DFT results

Task: estimate the PET-OMAD-S (machine-learned potential) result for Nb3Ru2Mo2 (space group R-3m).
Answer: compression modulus 227 GPa

Q: What does PET-OMat-S (machine-learned potential) give for Nb3Sb (space group Pm-3n) (+2% uniaxial strain along [001])?
A: The cell volume per atom is 19.0 Å³ per atom.
In experiments on unstrained Nb3Sb (Pm-3n), the volume is 18.19 Å³/atom (diffraction).

Task: estimate the r²SCAN result for trigonal Zn2PbSeTe2 (space group P3m1).
Answer: cell volume per atom 31.2 Å³ per atom

Q: What does rVV10 give for triclinic C4H12Br6O4Ta2 (space group P-1)?
A: The cell volume per atom is 14.7 Å³ per atom.
In the lab, it shows a volume of 14.38 Å³/atom (100 K, diffraction).

Task: estimate the PET-OMat-S (machine-learned potential) result for AuCuCoSn (space group Ama2).
Answer: softest optical mode frequency at q = 0 (negative if unstable) 38.71 1/cm

Task: estimate the TASK result for rhombohedral NaScTi2O6 (sodium scandium titanium oxide) (space group R3) (remark: doubtful).
Answer: reciprocal of the direction-averaged inverse hole effective mass 2.810 m_e

Q: What does PET-OMat-S (machine-learned potential) give for rhombohedral CaRb2Se2O8 (space group R-3m) (-1.5% biaxial strain in the (0001) plane)?
A: The cell volume per atom is 16.2 Å³ per atom.

Q: What does HSE06+D3 give for C6H16O14 (space group P-1) (at 0.5 GPa)?
A: The cell volume per atom is 7.1 Å³ per atom.
Experimentally, C6H16O14 (P-1) at ambient pressure has a volume of 7.50 Å³/atom (295 K, diffraction).

Q: What does PBEsol give for hexagonal intermetallic SrCuPb (space group P63/mmc) (on the lattice of SrCuGe)?
A: The electronic DOS in a window of about ±0.2 eV centered on the Fermi energy is 0.633 states/eV per atom.

Q: What does r²SCAN give for AgTmS2 (space group R-3m)?
A: The cell volume per atom is 20.9 Å³ per atom.

Task: estimate the r²SCAN result for rhombohedral intermetallic Nb2RuCo3 (space group R-3m) (+3% biaxial strain in the (0001) plane, other dimensions held) (remark: doubtful).
Answer: energy relative to the unstrained structure 39.15 meV per atom

Task: estimate the SevenNet-l3i5 (machine-learned potential) result for PdGe3P4 (space group I-42m).
Answer: polycrystalline shear modulus in the Voigt-Reuss-Hill approximation 15.42 GPa, E_Hill 43.42 GPa, C11 96.68 GPa, C12 71.81 GPa, C13 69.88 GPa and C33 94.59 GPa

Q: What does rVV10 give for trigonal VHf2S2Se4 (space group P-3m1)?
A: The computed E_g is 0.00 eV.

Q: What does rigid-ion Morse (force field) give for Sn3GeO8 (space group Immm) (-2.4% biaxial strain in the (001) plane, other dimensions held)?
A: The energy relative to the unstrained structure is 26.59 meV per atom and the mean biaxial stress (tension positive) is -16.71 GPa.

Q: What does r²SCAN give for Mg4CuGa (space group I422) (at 6 GPa)?
A: The R(589 nm) is 78.40 %, the n(589 nm) is 1.845, the extinction coefficient k at 589 nm is 5.106, the n(193 nm) is 0.390 and the extinction coefficient k at 193 nm is 1.749.

Task: estimate the OFR2 result for tetragonal Ca2Ir4InGe3 (calcium iridium indium germanide) (space group P-4m2).
Answer: electronic DOS in a window of about ±0.2 eV centered on the Fermi energy 0.431 states/eV per atom

Q: What does r²SCAN give for orthorhombic CSi5 (space group C222) (+3% biaxial strain in the (010) plane)?
A: The maximum first-shell Si–neighbour separation r_max is 2.365 angstrom and the strain along the (010) plane normal is -2.256 %.

Q: What does HSE06 give for Zn2CrS4 (space group P1) (remark: not the ground state)?
A: The total magnetic moment per atom is 0.14 Bohr magnetons per atom.

Q: What does r²SCAN give for RbKLu2P2O (space group I4mm) (on the lattice of RbKSc2P2O)?
A: The ⟨d_NN⟩ is 2.634 angstrom and the ⟨d_NN⟩ (Lu site, 2-fold coordination) is 2.164 angstrom.

Task: estimate the LDA result for Zr2WTiTe8 (space group C2/m).
Answer: electronic DOS in a window of about ±0.4 eV centered on the Fermi energy 0.579 states/eV per atom

Task: estimate the r2SCAN+rVV10 result for orthorhombic intermetallic TiRu2Al5 (space group Pmmm).
Answer: electronic DOS in a window of about ±0.2 eV centered on the Fermi energy 0.296 states/eV per atom

Q: What does PBEsol give for TaNb2C (space group Cmmm)?
A: The softest optical mode frequency at q = 0 (negative if unstable) is 118.0 1/cm.

Task: estimate the HSE06+D3 result for tetragonal phosphonium bromide (space group P4/nmm).
Answer: unit cell dimension a 6.004 angstrom, c 4.354 angstrom, volumetric mass density 2.432 g/cm3 and ⟨d_NN⟩ 1.605 angstrom
Measurements on it find a = 6.042, c = 4.378 Å (tetragonal) and a density of 2.292 g/cm³ (288 K, buoyancy).

Task: estimate the r²SCAN result for trigonal GaIn5N3Sb3 (space group P3m1).
Answer: volumetric mass density 6.738 g/cm3, ⟨d_NN⟩ 2.468 angstrom, unit cell dimension a 3.328 angstrom, c 27.00 angstrom and ⟨d_NN⟩ (N site, 4-fold coordination) 2.082 angstrom

Task: estimate the HSE06 result for cubic Ba4As2S (space group Fd-3m).
Answer: ΔH_f -1.48 eV atom⁻¹

Q: What does HSE06+BSE give for tetragonal VSc2PO8 (space group I-4m2) (at 1.5 GPa)?
A: The E_B of the lowest-lying direct exciton is 0.868 eV, the E_opt (first bright exciton) is 3.970 eV and the refractive index at 589 nm including excitonic effects is 2.134.

Task: estimate the SCAN+rVV10 result for Cs3FeO4 (space group I4/mmm) (remark: doubtful: it includes the strain energy of another functional's geometry).
Answer: ΔH_f -1.48 eV atom⁻¹

Q: What does r²SCAN give for rhombohedral intermetallic ScRh4In3 (space group R-3m)?
A: The C33 is 297.0 GPa, the C44 is 50.88 GPa, the Hill-averaged Poisson ratio is 0.341, the polycrystalline P-wave velocity is 4.943 km/s, the transverse sound velocity v_t of the polycrystalline aggregate is 2.430 km/s and the θ_D from the mean sound velocity is 319.8 K.

Q: What does HSE06 give for TiCuAl (space group Imma)?
A: The total magnetic moment per atom is 0.48 Bohr magnetons per atom.

Task: estimate the MACE-MPA-0 (machine-learned potential) result for trigonal HgCd2Se2Te (space group P3m1).
Answer: polycrystalline shear modulus in the Voigt-Reuss-Hill approximation 13.53 GPa, E_Hill 36.27 GPa, C11 60.25 GPa, C12 28.82 GPa, C13 24.64 GPa and C33 65.28 GPa

Task: estimate the mBEEF result for tetragonal EuSrTi2O6 (europium strontium titanium oxide) (space group I-42m) (at 4 GPa).
Answer: electronic DOS in a window of about ±0.2 eV centered on the Fermi energy 1.050 states/eV per atom, spin polarization around the Fermi energy 96.21 % and largest local spin magnetic moment μ_spin 6.601 Bohr magnetons

Q: What does PBEsol give for hexagonal Fe6NbGe4Si2 (space group P6/mmm) (remark: doubtful)?
A: The volumetric mass density is 7.896 g/cm3, the ⟨d_NN⟩ is 2.435 angstrom, the unit cell dimension a is 4.896 angstrom, the c is 7.848 angstrom and the ⟨d_NN⟩ (Nb site, 20-fold coordination) is 2.973 angstrom.